Calculated properties

compound & space group & case & experiment & functional & remark & result \\
\hline
WMn₂Ba₃O₉ & P3̄m1, #164 & Mn-site Pt, 1 of 4 replaced & - & HSE06 & - & computed widest gap near the Fermi level 0.753 eV; computed gap between filled and empty levels 0.753 eV; net spin moment of the cell 13 μB; largest spin moment on one atom 4.208 μB \\
Na5InO4 & Pmmn & S substituting for O (site 1 of 2), 1 in 16 & - & LDA & - & computed widest gap near the Fermi level 1.665 eV; computed gap between filled and empty levels 1.665 eV \\
Sr3CaF8 & I4/mmm & - & - & sX-LDA & - & computed widest gap near the Fermi level 9.046 eV; computed gap between filled and empty levels 9.046 eV \\
RbCaVCl6 & P312 & neutral Ca interstitial, 27-atom cell & - & HSE06 & doubtful: the run may have ended in a false, metastable or unconverged electronic or spin state & computed widest gap near the Fermi level 3.045 eV; computed gap between filled and empty levels 3.045 eV; largest spin moment on one atom 2.254 μB \\
Ge7S3Se2Te2 & Cm & - & - & revM06 & doubtful & computed widest gap near the Fermi level 1.890 eV; computed gap between filled and empty levels 1.890 eV \\
SrSnS2 & Cm & - & - & MS2 & - & computed widest gap near the Fermi level 0.523 eV; computed gap between filled and empty levels 0.523 eV \\
CsCOF₃ & P2₁/c, #14 & neutral F vacancy (4-fold site), 24-atom supercell & - & BLYP & doubtful & computed widest gap near the Fermi level 2.960 eV \\
Ba₄NaB₃N₆ & Im3̄m, #229 & - & - & DSH & - & computed widest gap near the Fermi level 4.123 eV; computed gap between filled and empty levels 4.123 eV \\
Lu₂GeSiO₇ & Cm, #8 & - & - & BEEF-vdW & - & computed widest gap near the Fermi level 4.598 eV; computed gap between filled and empty levels 4.598 eV \\
Ga₂Ca₃O₆ & I4/mmm, #139 & - & - & LDA & - & computed widest gap near the Fermi level 1.568 eV; computed gap between filled and empty levels 1.568 eV \\
ZnCdSc₄O₈ & F4̄3m, #216 & neutral O vacancy (next to 1 Cd and 3 Sc), 28-atom supercell & - & HSE06 & - & computed widest gap near the Fermi level 2.787 eV; computed gap between filled and empty levels 2.787 eV \\
alpha-MoNiO₄ & - & Mo-site Re (site 2 of 2), 1 of 4 replaced & undoped MoNiO4 (monoclinic alpha-MoNiO4, C2/m): band gap = 2.35 eV (powder, UV-Vis absorption) & DD-PBE0 & - & computed widest gap near the Fermi level 2.196 eV; computed gap between filled and empty levels 0.000 eV; net spin moment of the cell 7 μB; largest spin moment on one atom 1.666 μB \\
Al₂In₃AsSb₄ & C2, #5 & neutral In antisite on the Sb site (next to 1 Al and 3 In), 30-atom supercell & - & HSE06 & - & computed widest gap near the Fermi level 0.476 eV; computed gap between filled and empty levels 0.079 eV \\
CaAl2O4 & P21/m & Te substituting for Ca, 1 in 4 & - & HSE06 & - & computed widest gap near the Fermi level 3.443 eV; computed gap between filled and empty levels 3.443 eV \\
ZnCd₇S₂Se₆ & Pm, #6 & - & - & r2SCAN & - & computed widest gap near the Fermi level 1.156 eV; computed gap between filled and empty levels 1.156 eV \\
Sc5AlN6 & P-3m1 & - & - & HSE06 & - & computed widest gap near the Fermi level 1.090 eV; computed gap between filled and empty levels 1.090 eV \\
AlLaB₂O₆ & R3̄, #148 & La-site Y, 1 of 4 replaced & - & r2SCAN & - & computed widest gap near the Fermi level 5.408 eV; computed gap between filled and empty levels 5.408 eV \\
Ba₂SiS₄ & Ama2, #40 & - & - & HSE06 & - & computed widest gap near the Fermi level 4.107 eV; computed gap between filled and empty levels 4.107 eV \\
Ge₄SeTe₃ & Cm, #8 & Te-site As (site 2 of 2), 1 of 9 replaced & - & r2SCAN & - & computed widest gap near the Fermi level 0.290 eV; computed gap between filled and empty levels 0.000 eV \\
chalcopyrite-type CuPN₂ & - & N-site Ge, 25% Ge doping & - & HSE06 & - & computed widest gap near the Fermi level 1.407 eV; computed gap between filled and empty levels 0.000 eV \\
MgCu2SiS4 & Pmn21 & - & band gap = 3.2 eV (powder, UV/Vis/NIR diffuse reflectance) & r2SCANh & - & computed widest gap near the Fermi level 2.974 eV; computed gap between filled and empty levels 2.974 eV \\
InCdCsP₂ & C2/m, #12 & P-site Si (3-fold site), 1 of 12 replaced & - & PBEsol & - & computed widest gap near the Fermi level 0.672 eV; computed gap between filled and empty levels 0.000 eV \\
3R β-CuCNS & R3m & Fe substituting for Cu, 1 in 8 & undoped CuCNS (beta, hexagonal (rhombohedral), R3m): band gap = 3.6 eV (powder, UV-visible absorption) & PBE0-1/3 & - & computed widest gap near the Fermi level 4.000 eV; computed gap between filled and empty levels 4.000 eV; net spin moment of the cell 3 μB; largest spin moment on one atom 2.619 μB \\
ZnS & P3m1 & C substituting for S (site 8 of 8), 1 in 24 & ZnS (sphalerite, F-43m): band gap = 3.8 eV (p-type) & r2SCAN+D3(BJ) & doubtful: the moment doesn't fit the electron count, so bands are partly filled on this k-mesh & computed widest gap near the Fermi level 2.003 eV; computed gap between filled and empty levels 0.000 eV \\